Simulation summary

compound & symmetry & system & functional & remark & result & measured \\
\hline
NiSnSb & Pmn21 & (110) surface, 8.7 Å film & HSE06 & - & theoretical band gap Eg 0.00 eV & - \\
tetragonal FrRb2TaTe4 (francium rubidium tantalum telluride) & No. 121 & - & r2SCAN & - & electron effective mass 0.81 m_e & - \\
orthorhombic ordered Cs0.5Li0.5CuBr2 (010) surface & No. 23 & 12.5 Å film & HSE06 & - & mean distance to the closest neighbouring atom 2.484 Å; film thickness (nucleus to nucleus) 11.42 Å; shortest interatomic distance 2.263 Å & - \\
tetragonal Sr2PdAg3Sb4 (strontium palladium silver antimonide) & No. 115 & - & HSE06 & - & mean density of states in a window of roughly ±0.4 eV centred on EF 0.294 states/eV per atom & - \\
TiPt6In & P4/mmm & neutral N interstitial, 32-atom cell, from the pure elements & MACE-MPA-0 (machine-learned potential) & - & formation energy 2.12 eV & - \\
monoclinic TiVSi4 (titanium vanadium silicide) & No. 12 & - & r2SCAN & - & shortest interatomic distance 2.364 Å & - \\
tetragonal Li2SrSnSe4 (lithium strontium tin selenide) & No. 121 & (100) face, 3.5 Å film & r²SCAN+SOC & doubtful: it includes the strain energy of another functional's geometry & surface energy 0.38 J m⁻² & - \\
monoclinic intermetallic CoNi2Al4 & No. 12 & - & r2SCAN & - & lattice parameter along the a axis 8.793 Å; unit cell dimension b 3.118 Å; unit-cell parameter c 6.232 Å; density ρ 5.547 g cm⁻³; mean distance to the closest neighbouring atom 2.424 Å; conventional unit cell angle β 95.14 ° & - \\
Ta2Ge & Pnma & (100) surface, 6.8 Å film & r2SCAN & - & mean distance to the closest neighbouring atom 2.594 Å; film thickness (nucleus to nucleus) 5.406 Å; shortest interatomic distance 2.530 Å & - \\
InAl5As6 & C2 & - & PBEsol & - & isotropic aggregate VP 5.383 km s⁻¹; transverse elastic wave velocity in the polycrystal 3.008 km s⁻¹; θD from elastic constants 347.5 K & - \\
chalcopyrite AgAlSe2 & I-42d & - & r2SCAN & - & E_form -0.74 eV atom⁻¹ & - \\
rhombohedral CsClF6 (11-20) surface & No. 166 & 8.6 Å film & PBEsol+D3 & - & valence band maximum below the vacuum level 7.36 eV & - \\
tetragonal ordered AlP0.8Sb0.2 (100) surface & No. 82 & 4.4 Å film & HSE06 & - & theoretical band gap Eg 0.61 eV & - \\
monoclinic Bi3SeS3 (010) surface & No. 11 & 5.7 Å film & HSE06 & - & electron work function 4.45 eV & - \\
rhombohedral SrTiO3 (strontium titanium oxide) & No. 160 & - & SevenNet-l3i5 (machine-learned potential) & - & average volume per atom 12.4 Å³ per atom & SrTiO3 (Pm-3m): volume 11.91 Å³/atom (diffraction) \\
tetragonal ordered CdSn0.5Ge0.5P2 (100) surface & No. 82 & 8.7 Å film & PBEsol & - & valence band maximum below the vacuum level 5.03 eV & - \\